First-principles data

| formula | space group | method | predicted Stokes shift ΔS of the Ce³⁺ activator [eV] | estimated bandwidth of each component of the Ce³⁺ emission doublet at 300 K [meV] |
|---|---|---|---|---|
| calcium fluorosilicate (CaSiF6) | R-3, no. 148 | an estimate of Ce³⁺'s light (PBEsol ΔSCF and a learned potential's force constants) | 0.10 | 131 |
| Ca2P2Se6 | P21/c | an estimate of Ce³⁺'s light (PBEsol ΔSCF and a learned potential's force constants) | 0.50 | 271 |